Simulation summary

We ran r²SCAN on TaNb3N4 (space group #8) and found that its cell length a is 7.698 angstrom, its unit cell dimension b is 2.950 angstrom and its c-axis length is 7.698 angstrom.

We ran r²SCAN on Zr5Te4 (space group #87) and found that its cell length a is 10.86 angstrom, its c-axis length is 3.881 angstrom, its ρ_calc is 7.012 g cm⁻³, its mean nearest-neighbor separation is 2.953 angstrom and its closest atom–atom distance is 2.936 angstrom. Measurements on it find a = 10.766, c = 3.842 Å (293 K, diffraction).

When Li2FeCoO4 (space group #12) is calculated with GGA-PBEsol, the cell length a is 9.406 angstrom, the unit cell dimension b is 2.781 angstrom, the c-axis length is 4.933 angstrom, the ρ_calc is 5.037 g cm⁻³, the mean nearest-neighbor separation is 1.951 angstrom and the conventional unit cell angle β is 100.1 °.

When MgZn2O3 (space group #44) is calculated with GGA-PBE, the cell length a is 3.275 angstrom, the unit cell dimension b is 9.791 angstrom, the c-axis length is 4.594 angstrom, the ρ_calc is 4.578 g cm⁻³, the mean nearest-neighbor separation is 1.991 angstrom and the closest atom–atom distance is 1.982 angstrom.

We ran GGA-PBEsol on an As atom occupying a N lattice site (As_N) (next to 4 Hf and 2 Ti) in HfTiN2 (space group #123) (x_As = 25%) and found that its cell length a is 3.533 angstrom, its c-axis length is 4.406 angstrom, its doped-site bond distance d_avg, averaged over the 6 nearest neighbours is 2.503 angstrom and its relative change in volume per atom is 30.91 %.

When Ge3Si5 (space group #35) is calculated with GGA-PBE, the cell length a is 7.880 angstrom, the unit cell dimension b is 7.890 angstrom and the c-axis length is 5.576 angstrom.

When a Ge atom occupying a Sb lattice site (Ge_Sb) in Hf3W3Sb2 (space group #155) (x_Ge = 25%) is calculated with GGA-PBEsol, the cell length a is 7.386 angstrom, the c-axis length is 9.104 angstrom, the doped-site bond distance d_avg, averaged over the 12 nearest neighbours is 2.868 angstrom and the relative change in volume per atom is -1.549 %.

We ran GGA-PBEsol on AgInS2 (space group Fdd2) (under -1% of biaxial strain in the (110) plane) and found that its cell length a is 8.122 angstrom, its unit cell dimension b is 8.294 angstrom and its c-axis length is 11.23 angstrom.

We ran r²SCAN on hexagonal cadmium telluride and found that its cell length a is 4.632 angstrom and its c-axis length is 7.596 angstrom. Experimentally, CdTe (P63mc) has a = 4.57, c = 7.47 Å (wurtzite, 298 K).

We ran GGA-PBE on Pd substituting for Cu in Cu2O (space group Pn-3m) (1 in 32) and found that its cell length a is 4.307 angstrom, its doped-site bond distance d_avg, averaged over the 2 nearest neighbours is 2.056 angstrom and its relative change in volume per atom is 0.486 %.

We ran GGA-PBE on a Nb atom occupying a Ti lattice site (Nb_Ti) in rutile titanium dioxide (1 of 8 replaced) and found that its cell length a is 4.676 angstrom, its c-axis length is 2.979 angstrom, its doped-site bond distance d_avg, averaged over the 6 nearest neighbours is 1.998 angstrom and its relative change in volume per atom is 1.821 %.

When a two-dimensional crystal of SnGeSb4Te8 is calculated with GGA-PBEsol, the cell length a is 4.244 angstrom, the unit cell dimension b is 7.373 angstrom, the mean nearest-neighbor separation is 2.978 angstrom, the thickness excluding van der Waals radii is 10.90 angstrom and the mean nearest-neighbour (NN) distance of tellurium for a coordination number of 3 is 3.000 angstrom.

We ran r²SCAN on Ta4NbN5 (space group #187) and found that its cell length a is 2.939 angstrom and its c-axis length is 14.42 angstrom.

When GeSb2Se4 (space group #160) is calculated with rev-vdW-DF2, the cell length a is 4.017 angstrom, the c-axis length is 38.94 angstrom, the ρ_calc is 5.786 g cm⁻³, the mean nearest-neighbor separation is 2.785 angstrom and the average spacing between adjacent layers is 12.98 angstrom.

We ran PBE+D3(BJ) on a Br atom occupying a S lattice site (Br_S) (site 3 of 4) in MoWS2Te2 (space group #156) (x_Br = 25%) and found that its cell length a is 3.336 angstrom, its c-axis length is 26.22 angstrom, its doped-site bond distance d_avg, averaged over the 3 nearest neighbours is 2.703 angstrom and its relative change in volume per atom is 2.803 %.

When Bi substituting for Si (site 3 of 3) in PbSi3C4 (space group P3m1) (1 in 12) is calculated with GGA-PBEsol, the cell length a is 3.276 angstrom, the c-axis length is 10.83 angstrom, the doped-site bond distance d_avg, averaged over the 4 nearest neighbours is 2.215 angstrom and the relative change in volume per atom is 3.926 %.